Computed values

According to SevenNet-0 (machine-learned potential), trigonal CoCuSbP (P3m1) (+2% biaxial strain in the (11-20) plane) has a mean atomic volume of 16 Å³/atom. According to LDA, cubic Ti3Fe5 (Im-3m) has a DOS near E_F (about ±0.2 eV) of 0.661 states/eV per atom, a degree of spin polarisation around E_F of 43.07 % and a max. atomic spin moment m_s of 2.272 μ_B. According to PBE, Sr2ZrSnO6 (Pmna) has a ΔH_f of -2.7 eV atom⁻¹. According to PBE, trigonal iron ditelluride (P-3m1) (remark: not the ground state) has a DOS near E_F (about ±0.2 eV) of 1.141 states/eV per atom, a Fermi-surface average of v_F of 2.468 10⁵ m/s, a degree of spin polarisation around E_F of -66.45 % and a max. atomic spin moment m_s of 1.214 μ_B. At the PET-OMat-S (machine-learned potential) level, NbSiP (P4/nmm) shows a ΔH_f of -0.7 eV atom⁻¹. According to Stillinger-Weber (force field), rhombohedral ordered ZnS0.5Se0.25Te0.25 (R3m) has a bulk modulus B of 98 GPa. At the PBEsol level, hexagonal Mg2Y (P6_3/mmc) shows a DOS near E_F (about ±0.2 eV) of 0.953 states/eV per atom. According to SevenNet-l3i5 (machine-learned potential), Sr2HfRuO6 (I4/m) (+1.6% uniaxial strain along [100]) has a strain energy of 1.722 meV atom⁻¹ and a σ (uniaxial, tension positive) of 2.630 GPa. At the PBEsol level, orthorhombic Si3GeSn2 (Imm2) shows a mean atomic volume of 25 Å³/atom. At the PBEsol level, orthorhombic TaW3C2N2 (Pmm2) (-1% biaxial strain in the (001) plane) shows a longest N–neighbour distance in the first coordination sphere of 2.215 Å and a lattice strain perpendicular to the (001) planes of 0.566 %. At the WC level, α-caustic soda (-1% uniaxial strain along [100]) shows an electron effective mass of 0.49 mₑ. At the r2SCAN level, tetragonal Al2NP (P-4m2) (on the lattice of Ga2NP) shows a frequency of the lowest Γ-point optical mode (negative values denote imaginary frequencies) of 223.7 cm-1. According to MACE-MPA-0 (machine-learned potential), wurtzite ZnO (P63mc) (+0.75% biaxial strain in the (0001) plane) has a strain energy of 0.918 meV atom⁻¹ and a half-trace of the in-plane stress tensor (compression negative) of 1.565 GPa. At the r2SCAN level, monoclinic HfSnS4 (Cm) shows a direction-averaged hole mass m_h (harmonic mean) of 1.389 mₑ. According to MACE-MPA-0 (machine-learned potential), monoclinic SnSSe (Cc) (+1.6% uniaxial strain along [010]) has a strain energy of 0.217 meV atom⁻¹ and a σ (uniaxial, tension positive) of 0.137 GPa. At the PBEsol level, Ag2ZnC4N4S4 (C2/c) shows a mean atomic volume of 20 Å³/atom. Experimentally, Ag2ZnC4N4S4 (C2/c) has a volume of 19.50 Å³/atom (178 K, diffraction). According to PBE0@PBE, hexagonal MoSSe (P-6m2) has a theoretical VBM–CBM gap of 1.9 eV. Measurements on MoSSe (P3m1) find an optical gap of 1.68 eV (film, 1 layer, photoluminescence). According to PBE+D3(BJ), hexagonal TiMoSe2S2 (P-6m2) has a D_calc of 5.335 g/cm³, an average nearest-neighbor distance ⟨d_NN⟩ of 2.475 Å, a unit cell dimension a of 3.273 Å, a unit-cell parameter c of 12.27 Å and a mean distance between the titanium site and the 6 closest atoms of 2.521 Å. At the RPBE level, trigonal HfSi3C4 (P3m1) shows an electron effective mass of 0.43 mₑ. At the HSE06 level, NaBiTe2 (I41/amd) (+2.25% shear strain between [110] and [001]) (remark: doubtful: the cells may differ in a second way, such as a distortion that only some of them made, so their differences needn't come from the stated change) shows a theoretical smallest direct gap of 1.009 eV. According to PBE, orthorhombic SnZrN2 (Ima2) has a direction-averaged hole mass m_h (harmonic mean) of 0.637 mₑ. According to r2SCAN, alpha-titanium (P6_3/mmc) has a DOS near E_F (about ±0.2 eV) of 0.903 states/eV per atom. At the MACE-MPA-0 (machine-learned potential) level, tetragonal SrCu2B2O6 (I4/mcm) (remark: not the ground state) shows a ΔH_f of -2.0 eV atom⁻¹. According to PET-OMat-S (machine-learned potential), Sr2GaTaO6 (I4/m) (-3% uniaxial strain along [001]) has a mean atomic volume of 13 Å³/atom. In experiments on unstrained Sr2GaTaO6 (I4/m), the volume is 12.27 Å³/atom (298 K, diffraction).